[PBEsol] AgBiSr (space group I4_1md, #109), under 1 GPa pressure: density of states N(E) averaged over approximately EF ± 0.2 eV = 0.344 states/eV per atom
[HSE06] ε-Ti2N (space group P42/mnm): atomic volume = 12.1 Å^3/atom; vs lab value: volume 12.37 Å³/atom (diffraction)
[r2SCAN] AgAu2C6LiNa2 (space group C2, #5): atomic volume = 19.4 Å^3/atom
[LDA] rock-salt NaBr (space group Fm-3m), +3.38% shear strain between [110] and [001]: energy relative to the unstrained structure = 0.955 meV per atom, stress in shear = 0.369 GPa
[PET-OMat-S (machine-learned potential)] 8H-CSi, +1% (0001) biaxial strain: energy relative to the unstrained structure = 3.632 meV per atom, mean in-plane stress (negative in compression) = 5.430 GPa
[PBEsol] AlMoO4 (space group Cmmm, #65): wavenumber of the lowest-lying optical phonon at the Brillouin zone centre (negative if imaginary) = 146.2 cm^-1
[LDA] ZrSi3C4 (space group P-4m2) (remark: doubtful): hole effective mass mh* harmonically averaged over directions = 0.735 m₀
[HISS] B2 RuV (space group Pm-3m, #221), -3% (111) biaxial strain: atomic volume = 12.8 Å^3/atom; vs lab value: unstrained RuV (Pm-3m): volume 13.37 Å³/atom (diffraction)
[r2SCAN] Au2LaSi2Zn (space group P-3m1, #164): density = 9.419 g/cm3, average nearest-neighbor distance = 2.654 Å, cell parameter a = 4.270 Å, lattice parameter c = 7.306 Å, average of the 10 shortest interatomic distances from the Si site = 2.891 Å
[r2SCAN] ZrNb2Pd3Zn6 (space group Imm2): atomic volume = 15.4 Å^3/atom
[HSE06] Al3CN2Zr6 (space group C2/m, #12) (remark: without LO-TO splitting): maximum zone-center phonon frequency (no LO-TO splitting) = 616 cm^-1
[SevenNet-0 (machine-learned potential)] HfRhCuSn (space group F-43m): enthalpy of formation = -0.50 eV/atom
[r2SCAN] MgNa2S4Zr (space group P2/m, #10): theoretical minimum direct band gap = 1.441 eV
[HSE06] N3ScZr2 (space group P-3m1, #164): elastic constant C33 = 473.1 GPa, elastic constant C44 = 185.4 GPa, isotropic Poisson ratio (VRH) = 0.218, longitudinal sound speed in the polycrystalline material = 8.738 km s⁻¹, S-wave velocity of the polycrystalline material = 5.246 km s⁻¹, θD from the mean sound velocity = 761.7 K
[HSE06] MgAgZn2 (space group Cmmm): theoretical energy band gap = 0.00 eV
[PBEsol] Ba3O8Ta2 (space group R-3m, #166): wavenumber of the lowest-lying optical phonon at the Brillouin zone centre (negative if imaginary) = -61.27 cm^-1, orientationally averaged electronic relative permittivity εr,∞ = 3.777, orientationally averaged refractive index in the long-wavelength limit = 1.943, birefringence (ne − no) = 0.035
[r2SCAN] AlGaNP (space group Pmm2, #25): S-wave velocity of the polycrystalline material = 4.365 km s⁻¹, θD from the mean sound velocity = 583.9 K
[LDA] GaGe2In2ScSe6 (space group C2, #5): density of states N(E) averaged over approximately EF ± 0.4 eV = 0.263 states/eV per atom
[r2SCAN+rVV10] 2H-NbSe2: density = 6.175 g/cm3, average nearest-neighbor distance = 2.601 Å, cell parameter a = 3.464 Å, lattice parameter c = 12.98 Å, average of the 6 shortest interatomic distances from the Nb site = 2.601 Å; vs lab value: density 6480 kg/m³, or 6.48 g/cm³, a = 3.446, c = 12.554 Å (powder X-ray diffraction)
[HSE06+D3(BJ)] In2SnSi3O11 (space group P1): enthalpy of formation = -2.18 eV/atom
[vdW-DF3-opt1] ScAuS2 (space group P3m1): atomic volume = 20.2 Å^3/atom
[PET-MAD-S 1.6 (machine-learned potential)] BaRaPb2F8 (space group P4/mmm): atomic volume = 19.0 Å^3/atom
[PBEsol] AuCs2I (space group R-3m, #166): atomic volume = 50.1 Å^3/atom
[r2SCAN] Rb4KAgTe2H2 (space group I4/mmm): density = 3.912 g/cm3, average nearest-neighbor distance = 2.764 Å, cell parameter a = 8.025 Å, lattice parameter c = 9.833 Å, average distance between K and its 2 nearest neighbours = 3.154 Å, average distance between Ag and its 2 nearest neighbours = 1.763 Å